{"compound": "HfO2", "space_group": "P42/nmc", "lab value": "HfO2 (monoclinic, P21/c): cohesive energy 7.81 eV per atom (atomization enthalpy at 298 K, thermochemical cycle); HfO2 (phase not stated): density 10.01 g/cm³", "method": "DFT (r2SCAN)", "density [g/cm³]": 10.50, "cohesive energy [eV/atom]": 7.77}
{"compound": "BaTe2O6", "space_group": "Cmcm", "method": "hybrid DFT (HSE06)", "calculated least direct gap [eV]": 3.98}
{"compound": "CeGa2", "space_group": "P6/mmm", "lab value": "saturation moment per atom 0.4667 μB", "method": "DFT (r2SCAN)", "largest atomic moment [μB]": 0.94, "magnetisation [T]": 0.18, "size of the spin polarisation at Fermi level [%]": 64, "lead of parallel spins over the best other order [meV per magnetic atom]": 5}
{"compound": "Ba4Mo3O10", "space_group": "P21", "method": "hybrid DFT (HSE06)", "calculated band gap [eV]": 0.95}
{"compound": "Zn₂Zr₁₃ (101)", "space_group": "P-1", "method": "DFT (r2SCAN)", "surface energy [J/m2]": 1.69}
{"compound": "MnAs₃", "space_group": "Im-3", "method": "DFT (r2SCAN)", "formation energy [eV/atom]": -0.17}
{"compound": "GeS₂", "space_group": "I-42d", "system": "Hᵢ", "method": "the study of a defect (r²SCAN, against HSE06's band edges)", "defect's formation energy in mid-gap, under the growth that favours it [eV]": 1.41}
{"compound": "GaHo₃O₆", "space_group": "Cmc2₁", "method": "DFT (r2SCAN)", "density [g/cm³]": 8.43, "energy above competing phases [meV/atom]": 2}
{"compound": "HfCu₂Ba₂Se₅", "space_group": "C2/m", "method": "r²SCANh", "formation energy [eV/atom]": -1.56}
{"compound": "ScLa₂Si₂", "space_group": "P4/mbm", "method": "r²SCAN+rVV10", "bulk modulus [GPa]": 72}
{"compound": "Nb3GaSi", "space_group": "Cmmm", "system": "(311) surface", "method": "DFT (r2SCAN)", "surface energy [J/m2]": 2.31}
{"compound": "MnCu₁₆Ca₁₅O₃₂", "space_group": "I4/mmm", "method": "r²SCAN+U", "bulk modulus [GPa]": 136}
{"compound": "Al₇Ag₅Ca (101)", "space_group": "Imm2", "method": "the study of adsorption in HSE06+D4 (starting from r²SCAN's structures)", "remark": "on one of two sides that nearly tie", "adsorption energy of COOH less that of HCOO by HSE06+D4 [eV]": 1.16, "adsorption energy of HCOO by HSE06+D4 [eV]": -2.77}
{"compound": "YInO3", "space_group": "P63cm", "method": "DFT (r2SCAN)", "formation energy [eV/atom]": -2.86}
{"compound": "Nb2PdSn", "space_group": "Immm", "method": "r²SCAN+rVV10", "volume [Å³/atom]": 17.5}
{"compound": "Cu3GeSe4", "space_group": "I-42m", "method": "r²SCAN+rVV10", "share of the equilibrium shape on {001} [%]": 7.5}